{"formula": "rhombohedral Ag₂CuAl₂", "sg": "R3̄m", "case": "(101̄1) face, thickness t = 9.9 Å", "xc": "EV93", "computed energy gap [eV]": 0.00}
{"formula": "orthorhombic Ag₂GeS₃", "sg": "Cmc2₁", "xc": "SCAN", "computed energy gap [eV]": 0.88, "expt.": "optical gap 2.04 eV (extrapolated as for an indirect gap, at an unstated temperature, by diffuse reflectance, on a polycrystalline sample)"}
{"formula": "Cs2Cu2CrTe4", "sg": "C2/m", "xc": "r²SCAN+rVV10", "computed energy gap [eV]": 0.00}
{"formula": "Ba2GeO4", "sg": "P21/m", "xc": "DD-RSH-CAM", "computed energy gap [eV]": 7.27}
{"formula": "monoclinic V₂Sn₃Se₁₀", "sg": "C2/m", "case": "2D sheet, 1L nanosheet", "xc": "r²SCAN+D3(BJ)", "computed energy gap [eV]": 0.00}
{"formula": "tetragonal Sr₂MnO₃Cl", "sg": "P4/nmm", "case": "(100) face, thickness t = 7.7 Å", "xc": "HISS", "computed energy gap [eV]": 2.94}
{"formula": "Ti5Se4", "sg": "I4/m", "case": "(101) surface, 9.7 Å film", "xc": "HSE06", "computed energy gap [eV]": 0.00}
{"formula": "Cd3ZnS4", "sg": "R3m", "case": "(11-20) surface, 10.1 Å film", "xc": "HSE06", "computed energy gap [eV]": 2.70}
{"formula": "rhombohedral CsClF₆", "sg": "R3̄m", "case": "(112̄0) face, thickness t = 8.6 Å", "xc": "HSE06", "computed energy gap [eV]": 3.97}
{"formula": "monoclinic Au₈InSn₂", "sg": "C2/m", "case": "(001) face, thickness t = 6.4 Å", "xc": "HSE06", "computed energy gap [eV]": 0.00}
{"formula": "LaAg₄Al₂", "case": "thin film exposing the (100) face, film thickness ~10 Å, plane indexed on the ordered lattice, Au replacing the outermost Ag atoms", "xc": "HSEsol", "computed energy gap [eV]": 0.00}
{"formula": "tetragonal IrPt₈", "sg": "I4/mmm", "case": "(001) face, thickness t = 7.8 Å", "xc": "HSE06", "computed energy gap [eV]": 0.00}